First-principles data

Crystal; Space group; Theory; Remark; Formation energy from the elements [eV/atom]; experiment
Pt4GeSi3; R3m, no. 160; DFT-PBE; doubtful: it includes the strain energy of another functional's geometry; -0.45; -
In4Se3S; P3m1, no. 156; PET-OMAD-S+D3(BJ) (machine-learned potential); -; -0.46; -
AlB3N4; Imm2, no. 44; DFT (LDA); doubtful: it includes the strain energy of another functional's geometry; -1.09; -
GeIn2Te4; R3m, no. 160; rev-vdW-DF2; -; -0.21; -
cubic Sc2O3; Ia-3; DFT-PBEsol; -; -3.67; formation enthalpy = -1909.9 kJ/mol (298 K)
B2 PdIn; -; r²SCAN+SOC; doubtful: it includes the strain energy of another functional's geometry; -0.55; formation enthalpy = -122.8 kJ/mol (powder, 320 K, liquid-tin solution calorimetry)
LiCuBr2; Pmn21, no. 31; DFT-PBEsol; -; -0.99; -
SrAl2ZrO6; P-3m1, no. 164; MACE-MPA-0 (machine-learned potential); -; -3.05; -